Simulation summary

[DFT (LDA)] tetragonal Sr₂MgWO₆, -0.5% uniaxial strain along [001]: average volume per atom = 11.9 Å³ per atom
[PBEsol+U+D3(BJ)-ATM] ordered Hf₀.₅Ti₀.₅S₂ (P2₁/m): average volume per atom = 17.8 Å³ per atom
[SevenNet-0 (machine-learned potential)] ordered AlP₀.₅As₀.₅ (P3m1): average volume per atom = 22.1 Å³ per atom
[DFT (LDA)] MgCd4Zn3O8 (Pm), +2.4% uniaxial strain along [001]: average volume per atom = 13.3 Å³ per atom
[PBE+D3(BJ)] ordered Hf₀.₇₅Zr₀.₂₅S₁.₂₅Se₀.₇₅ (Cm), -1% biaxial strain in the (100) plane: average volume per atom = 22.4 Å³ per atom
[SevenNet-l3i5 (machine-learned potential)] ZnMg3 (P63/mmc): average volume per atom = 20.3 Å³ per atom
[rigid-ion Morse (force field)] ordered Mg₀.₂Zn₀.₈O (I-4m2), +3% biaxial strain in the (110) plane: average volume per atom = 11.8 Å³ per atom
[DFT-PBEsol] In₃Ga₂AlN₆ (P3m1), -0.5% uniaxial strain along [0001]: average volume per atom = 13.2 Å³ per atom
[PBEsol+U] ordered Hf₀.₂₅Zr₀.₅Ti₀.₂₅O₂ (C222), C222 order with 100% unlike pairs: average volume per atom = 13.5 Å³ per atom
[DFT-r2SCAN] zinc-blende CdO: average volume per atom = 16.5 Å³ per atom [measured: CdO (Fm-3m): volume 12.94 Å³/atom (diffraction)]
[DFT-PBE] ordered Sn₀.₂Si₀.₈C (P3m1), -1.2% biaxial strain in the (0001) plane: average volume per atom = 11.4 Å³ per atom
[non-SCC DFTB (tight binding)] SiO2 (P6422), +3% uniaxial strain along [1-100]: average volume per atom = 13.1 Å³ per atom [measured: unstrained SiO2 (P6222): volume 13.23 Å³/atom (diffraction)]